Calculated properties

* rhombohedral CoPd (#166): DFT (PBE) volume 13.4 Å³ per atom
* orthorhombic O<sub>3</sub>Y<sub>2</sub> (#60): MACE-MPA-0 (machine-learned potential) volume 14.5 Å³ per atom [experiment: O3Y2 (Ia-3): volume = 14.91 Å³/atom (diffraction)]
* monoclinic GaInSe<sub>2</sub> (#6): MACE-MPA-0+D3(BJ) (machine-learned potential) volume 27.3 Å³ per atom
* orthorhombic Al<sub>2</sub>Ni (#71): DFT (PBE) volume 13.5 Å³ per atom
* InAlSTe (C2): DFT (PBEsol) volume 27.0 Å³ per atom
* cubic Pt<sub>2</sub>Sr (#227): DFT (PBEsol) volume 19.5 Å³ per atom
* trigonal Ga<sub>2</sub>NiS<sub>4</sub> (#164): r2SCAN+D3(BJ) (remark: not the ground state) volume 19.3 Å³ per atom
* tetragonal HfO<sub>6</sub>Sr<sub>2</sub>Zr (#87): revPBE volume 14.4 Å³ per atom
* hexagonal CuNi (#187): SevenNet-l3i5 (machine-learned potential) volume 11.2 Å³ per atom
* scheelite-type INaO<sub>4</sub> (#88): DFT (PBEsol) volume 14.1 Å³ per atom [experiment: volume = 14.18 Å³/atom (diffraction)]
* K4Ag2SbAs (Amm2): DFT (PBE) volume 33.2 Å³ per atom
* cubic ILi: DFT (PBE) volume 27.2 Å³ per atom [experiment: volume = 27.00 Å³/atom (diffraction)]